Calculations on a Ga substitutional on Si in LaRu3Si2 (P6/mmm) (x_Ga = 25%) with DFT (PBE) yield an a-axis lattice constant of 5.687 Å, a lattice parameter c of 3.660 Å, an avg. dopant–NN distance (6 neighbors) of 2.530 Å and a relative change in volume per atom of 1.184 %.

Calculations on HfZrSe6 (Pm) with PBE+D3(BJ) yield an a-axis lattice constant of 5.328 Å, a unit cell dimension b of 3.699 Å, a lattice parameter c of 9.330 Å, a crystal density of 6.767 g/cm3, an average distance from each atom to its closest neighbor of 2.569 Å and a conventional unit cell angle β of 97.08 degrees.

With DFT (PBE), we obtain for NbW2Mo (C2/m) an a-axis lattice constant of 5.533 Å, a unit cell dimension b of 9.085 Å and a lattice parameter c of 2.776 Å.

Calculations on NaHF2 (I4/mcm) with DFT (PBEsol) yield an a-axis lattice constant of 5.193 Å and a lattice parameter c of 5.874 Å.

Calculations on TaNbVN3 (P3m1) with DFT (PBE) yield an a-axis lattice constant of 2.901 Å and a lattice parameter c of 8.431 Å.

Calculations on pyrite-type CuS2 with DFT (PBEsol) yield an a-axis lattice constant of 5.720 Å, a crystal density of 4.532 g/cm3, an average distance from each atom to its closest neighbor of 2.164 Å and a shortest interatomic contact of 2.037 Å. Experimentally, it has a = 5.79 Å (cubic, synthesised at high pressure) and a density of 4.24 g/cm³ (pyrite type).

Calculations on Sr2TiMnO6 (Fm-3m) with DFT (PBEsol) (remark: not the ground state) yield an a-axis lattice constant of 7.665 Å.

Calculations on P-Cu2WS4 with PBE+D3(BJ) yield an a-axis lattice constant of 5.379 Å, a lattice parameter c of 5.065 Å, a crystal density of 4.976 g/cm3, an average distance from each atom to its closest neighbor of 2.261 Å and an average interlayer distance d of 5.065 Å. In experiments on it, a = 5.415, c = 5.255 Å (powder XRD).

With DFT (PBEsol), we obtain for ordered Cd0.5Zn0.5O (Cm) an a-axis lattice constant of 12.47 Å, a unit cell dimension b of 3.384 Å, a lattice parameter c of 8.175 Å and a conventional unit cell angle β of 104.5 degrees.

Calculations on an Au substitutional on Cu (site 4 of 4) in Pt2NiCu9 (P4/mmm) (x_Au = 5.56%) with DFT (PBEsol) yield an a-axis lattice constant of 3.672 Å, a lattice parameter c of 10.84 Å, an avg. dopant–NN distance (12 neighbors) of 2.583 Å and a relative change in volume per atom of 2.032 %.

With DFT (PBEsol), we obtain for Ga substituting for Al (3-fold site) in Al2NP (P3m1) (under -0.5% of biaxial strain in the (0001) plane (on the ordered crystal's own axes), 1 in 18) an a-axis lattice constant of 3.440 Å, a lattice parameter c of 5.791 Å, an avg. dopant–NN distance (3 neighbors) of 2.119 Å and a relative change in volume per atom of 0.131 %.

With DFT (PBE), we obtain for MgCdZnTe3 (P3m1) an a-axis lattice constant of 4.544 Å, a lattice parameter c of 11.20 Å, a crystal density of 4.851 g/cm3, an average distance from each atom to its closest neighbor of 2.759 Å and a shortest interatomic contact of 2.685 Å.

With r2SCAN+D3(BJ), we obtain for ScSbSeTe2 (R3m) an a-axis lattice constant of 4.115 Å, a lattice parameter c of 29.89 Å, a crystal density of 5.694 g/cm3, an average distance from each atom to its closest neighbor of 2.848 Å and an average interlayer distance d of 9.963 Å.

Calculations on Fe2B (I4/mcm) with DFT (PBEsol) yield an a-axis lattice constant of 4.984 Å, a lattice parameter c of 4.157 Å, a crystal density of 7.881 g/cm3, an average distance from each atom to its closest neighbor of 2.113 Å and a shortest interatomic contact of 2.078 Å. Experimentally, it has a = 5.11, c = 4.249 Å (CuAl2 type) and a density of 7.3 g/cm³ (298 K).

With DFT (PBE), we obtain for alpha-cristobalite-like CO2 (P41212) an a-axis lattice constant of 4.070 Å, a lattice parameter c of 5.642 Å, a crystal density of 3.127 g/cm3, an average distance from each atom to its closest neighbor of 1.377 Å and a shortest interatomic contact of 1.377 Å. When CO2 (dry ice, Pa-3) is measured, the density is 1560 kg/m³.

With DFT (PBE), we obtain for SrFe2As2 (I4/mmm) (remark: doubtful) an a-axis lattice constant of 3.968 Å, a lattice parameter c of 11.61 Å, a crystal density of 6.341 g/cm3, an average distance from each atom to its closest neighbor of 2.510 Å and a shortest interatomic contact of 2.315 Å. Experimentally, it has a = 3.929, c = 12.317 Å (ThCr2Si2 type, single crystal, 250 K, single-crystal x-ray diffraction) and a density of 6.098 g/cm³ (ThCr2Si2 type, single crystal, 250 K, single-crystal x-ray diffraction).

With DFT (PBEsol), we obtain for Sn substituting for Bi in RbKTl4Bi2 (R-3m) (25% Sn) an a-axis lattice constant of 5.651 Å, a lattice parameter c of 27.58 Å, an avg. dopant–NN distance (8 neighbors) of 3.432 Å and a relative change in volume per atom of -1.557 %.

With r2SCAN meta-GGA, we obtain for YAl2 (Fd-3m) an a-axis lattice constant of 7.855 Å. In experiments on it, a = 7.853 Å (C15).

Calculations on a Bi substitutional on Si (site 2 of 3) in NbSiC2 (P3m1) (x_Bi = 11.1%) with DFT (PBE) yield an a-axis lattice constant of 3.252 Å, a lattice parameter c of 16.77 Å, an avg. dopant–NN distance (4 neighbors) of 2.357 Å and a relative change in volume per atom of 3.700 %.

Calculations on a P substitutional on S (site 6 of 6) in Cd2ZnS3 (P3m1) (x_P = 16.7%) with DFT (PBE) yield an a-axis lattice constant of 4.017 Å, a lattice parameter c of 20.46 Å, an avg. dopant–NN distance (4 neighbors) of 2.568 Å and a relative change in volume per atom of -0.461 %.

With PBE+D3(BJ), we obtain for a Ga substitutional on Al in AlBNP (P3m1) (1/9 substitution) an a-axis lattice constant of 3.166 Å, a lattice parameter c of 6.488 Å, an avg. dopant–NN distance (3 neighbors) of 1.871 Å and a relative change in volume per atom of 0.588 %.

With DFT (PBEsol), we obtain for rhombohedral perovskite LaGaO3 an a-axis lattice constant of 5.528 Å, a lattice parameter c of 13.28 Å, a crystal density of 7.279 g/cm3, an average distance from each atom to its closest neighbor of 2.060 Å and an average distance from Ga to its 6 nearest neighbors of 1.975 Å. Experimentally, it has a = 5.543, c = 13.433 Å (diffraction). Experimentally, LaGaO3 (perovskite, Pnma) has a density of 7.208 g/cm³ (from unit-cell volume).

With DFT (PBEsol), we obtain for a Bi substitutional on S in sulvanite-type Cu3TaS4 (1/16 substitution) an a-axis lattice constant of 5.476 Å, an avg. dopant–NN distance (4 neighbors) of 2.709 Å and a relative change in volume per atom of 1.593 %.

Calculations on TaVO5 (P21/m) with r2SCAN meta-GGA yield an a-axis lattice constant of 3.916 Å, a unit cell dimension b of 3.722 Å, a lattice parameter c of 12.40 Å and a conventional unit cell angle β of 90.09 degrees.